{"formula": "MoSi2-type Ti2Pd", "sg": "I4/mmm", "case": "+1.5% biaxial strain in the (110) plane", "experiment": "unstrained Ti2Pd (I4/mmm): volume = 16.00 Å³/atom (diffraction)", "xc": "DFT (LDA)", "volume per atom [Å³/atom]": 15.4}
{"formula": "Al₈NiNb₂", "sg": "P4/mmm", "xc": "DFT-HSE06", "volume per atom [Å³/atom]": 15.4}
{"formula": "WO₃", "sg": "P2₁/c", "experiment": "WO3 (P4/nmm): volume = 13.83 Å³/atom (diffraction)", "xc": "HISS", "volume per atom [Å³/atom]": 13.5}
{"formula": "ordered SrSe₀.₈Te₀.₂", "sg": "Immm", "case": "+1.2% axial strain in the [001] direction", "xc": "optB88-vdW", "volume per atom [Å³/atom]": 32.2}
{"formula": "rhombohedral WS₂", "experiment": "volume = 17.74 Å³/atom (diffraction)", "xc": "rVV10", "volume per atom [Å³/atom]": 18.6}
{"formula": "ZnK₃F₆", "sg": "P1̄", "case": "biaxially strained by +3% in the (001) plane", "xc": "DFT-PBEsol", "volume per atom [Å³/atom]": 16.4}
{"formula": "SnHfS₂Te₂", "sg": "P3̄m1", "xc": "DFT (LDA)", "volume per atom [Å³/atom]": 24.5}
{"formula": "ordered AuTe₀.₅S₁.₅", "sg": "Cc", "xc": "DFT-r2SCAN", "volume per atom [Å³/atom]": 25.6}
{"formula": "CaZnCl4", "sg": "I41/a", "xc": "DFT-HSE06", "volume per atom [Å³/atom]": 23.8}
{"formula": "MgZr2Rh", "sg": "P4mm", "xc": "MS-B86bl", "volume per atom [Å³/atom]": 19.8}
{"formula": "ordered Cd₀.₅Hg₀.₂₅Zn₀.₂₅Te", "sg": "Pm", "xc": "Stillinger-Weber (force field)", "volume per atom [Å³/atom]": 32.4}
{"formula": "Ni₃CoTa₂", "sg": "R3̄m", "xc": "DFT-PBEsol", "volume per atom [Å³/atom]": 12.4}
{"formula": "GaPt₅P", "sg": "P4/mmm", "xc": "rev-vdW-DF2", "volume per atom [Å³/atom]": 15.3}
{"formula": "ordered MgBr₀.₅I₁.₅", "sg": "Pm", "case": "+3% axial strain in the [010] direction", "xc": "rVV10", "volume per atom [Å³/atom]": 33.5}
{"formula": "LiRbTeCl₆", "sg": "P312", "xc": "DFT-HSE06", "volume per atom [Å³/atom]": 31.7}
{"formula": "Hf2ZrGa3Al6", "sg": "Fmmm", "case": "at 4 GPa", "xc": "rMS-RPBEl", "volume per atom [Å³/atom]": 16.8}